Compound  Space group  Method  Remark  Compression modulus [GPa]  experiment
trigonal C$_2$Ga$_2$Mo$_3$V  P3m1  DFT-PBEsol  -  198  -
rhombohedral Mo$_6$Ta  R$\bar{3}$m  EAM (force field)  -  258  -
tetragonal C$_2$CoNb  P4/mmm  PET-OMat-S (machine-learned potential)  -  267  -
CaZr5N6  C2/m  PET-MAD-S 1.6 (machine-learned potential)  -  205  -
monoclinic Ga$_3$PdSn  P2$_1$/m  DFT-PBEsol  -  83  -
Al4NP3  R3m  DFT-r2SCAN  -  102  -
orthorhombic Al$_3$AsInP$_3$  Pmm2  DFT-r2SCAN  -  81  -
tetragonal AuPt$_3$Zn$_4$  P4/mmm  DFT-PBEsol  -  182  -
rhombohedral CdO$_3$Sn  R3c  DFT-HSE06  -  178  CdO3Sn (phase not stated): bulk modulus = 185 GPa
AlTiSiN  P63mc  MACE-MPA-0 (machine-learned potential)  doubtful: it relaxed to a cell whose proportions differ from the given one's by over 8%  153  -
orthorhombic AgMo$_3$  Cmmm  EAM (force field)  -  185  -
rhombohedral AgPtRu$_2$  R3m  PET-OMAD-S (machine-learned potential)  -  223  -
AlB2-type B$_2$W  -  DFT-r2SCAN  -  335  B2W (P63/mmc): bulk modulus = 349 GPa (powder, ultrasonic)
monoclinic AgAuPd  C2  DFT-PBEsol  -  166  -
monoclinic C$_3$GaGeNSi$_2$  Pm  DFT-HSE06  -  216  -
monoclinic CdCs$_2$O$_4$Pb  P2/m  DFT-PBEsol  -  79  -
tetragonal GeNiPt$_5$Si$_2$  I$\bar{4}$m2  DFT-PBEsol  -  209  -
monoclinic Ni$_8$P$_2$Sc  C2/m  MACE-MPA-0 (machine-learned potential)  -  177  -
tetragonal NiPd$_4$  I4/m  SevenNet-l3i5 (machine-learned potential)  -  180  -
Sr4SbTe2Cl  I4/mmm  SevenNet-0 (machine-learned potential)  -  36  -
trigonal AlCoIr$_2$  P3m1  DFT-r2SCAN  doubtful  246  -
Sr4Ir2Cd3In  Cm  MACE-MPA-0 (machine-learned potential)  -  35  -
PdNi3In6  P3m1  DFT-PBEsol  -  111  -
monoclinic AsGa$_3$InSb$_3$  Cm  DFT-PBEsol  -  60  -